First-principles data

| compound | symmetry | system | functional | remark | magnetic moment per atom [μB/atom] | measured |
|---|---|---|---|---|---|---|
| MgO | - | (110) film, about 8 Å thick, with Ni for the outermost Mg | LDA | - | 0.12 | - |
| CoPd | R-3m | - | PBE | - | 1.10 | CoPd (phase not stated): saturation moment per atom = 1.16 μB |
| MnFe2 | Fmmm | - | PBE | - | 1.69 | - |
| MnZn | Pm-3m | (110) surface plane, 10.4 Å thick | LDA | - | 1.63 | - |
| MoTa2VO8 | Cm | - | r2SCAN | - | 0.25 | - |
| Cs2NaFeF6 | Fm-3m | (110) surface plane, 12.3 Å thick | PBEsol | - | 0.50 | - |
| Fe3Co | - | film with its surfaces parallel to the (010) planes, approx. thickness: 8 Å, orientation: {110} (parent cubic basis), substitution: Cu for outermost Co | r2SCAN | - | 2.31 | - |
| CuFeOSe | P3m1 | - | PBE | not the ground state | 1.08 | - |
| TiVO4 | Cmmm | (010) surface, 13.0 Å film | PBEsol | - | 0.17 | - |
| KFe2As2 | I4/mmm | (101) surface, 3.6 Å film | PBEsol | - | 0.87 | - |
| VTaO4 | I-4m2 | - | HSE06 | - | 0.33 | - |
| Cd2Mn3Te5 | R3m | (11-20) surface plane, 6.8 Å thick | PBE | not the ground state | 1.48 | - |
| Zn2Al3CrS8 | R-3m | - | PBE | - | 0.21 | - |
| Co3NiAl4 | Im-3m | - | LDA | - | 0.00 | - |
| manganese(II) selenide | Fm-3m | - | RPBE | not the ground state | 2.22 | - |
| NiFe | Pmma | (001) surface plane, 17.2 Å thick | PBEsol | - | 1.62 | - |
| CoAg | P-6m2 | - | PBEsol | - | 0.84 | - |
| copper chromium diselenide | R3m | - | PBEsol | - | 0.75 | - |
| Fe3HgC | Pm-3m | - | PBE | - | 1.28 | - |
| FeNi2Br6 | C2/m | 2D form, 1L | rev-vdW-DF2 | - | 0.89 | - |
| VCoCu | I4mm | (100) surface, 7.5 Å film | LDA | - | 0.21 | - |
| M'-type dysprosium orthotantalate | - | - | HSE06 | not the ground state | 0.83 | - |
| cobalt disilicide | - | film with its surfaces parallel to the (110) planes, approx. thickness 9 Å, Mo instead of the outermost Si | r2SCAN | - | 0.17 | - |
| CoCl2 | - | sheet | PBEsol | - | 1.00 | - |
| RhCo2 | P-3m1 | (10-10) surface plane, 11.3 Å thick | PBE | - | 1.39 | - |
| hexagonal FeSe | P63/mmc | (11-20) surface, 7.7 Å film | PBE | - | 1.77 | - |
| IrCo4 | C2/m | (100) surface plane, 7.3 Å thick | PBE | - | 1.44 | - |
| cobalt metal | - | film with its surfaces parallel to the (110) planes, approx. thickness 9 Å, Ni instead of the outermost Co | LDA | - | 1.36 | - |
| TiVGe4 | F222 | (110) surface plane, 8.5 Å thick | PBEsol | - | 0.15 | - |
| YCo4B | P6/mmm | - | TPSS | - | 0.61 | net moment = 0.47 μB/atom (with saturation not fully attained at 9 T, at a low temperature, by magnetisation measurements, on a polycrystal) |
| chromium diantimonide | Pnnm | (001) surface plane, 7.8 Å thick | PBEsol | not the ground state | 1.06 | - |
| GdRuPdSi2 | I-4m2 | - | r2SCAN | - | 1.45 | - |